Computed values

| Formula | Symmetry | System | Theory | Remark | Result | observed |
|---|---|---|---|---|---|---|
| RuFe3C4 | R3 | -0.75% equibiaxial strain in (11-20) | GLLB-SC | - | calculated Eg (direct) 0.711 eV | - |
| V2CO2 | - | two-dimensional structure | BLYP | - | magnetic moment per atom 0.33 μB/atom | - |
| VMo2N3 | P-6m2 | - | r²SCAN | doubtful: it includes the strain energy of another functional's geometry | heat of formation -0.75 eV atom⁻¹ | - |
| SrSi2 | P-3m1 | - | PBEsol | - | heat of formation -0.41 eV atom⁻¹ | SrSi2 (I41/amd): formation enthalpy = -120.9 kJ/mol (298 K, Knudsen effusion mass spectrometry and weight loss) |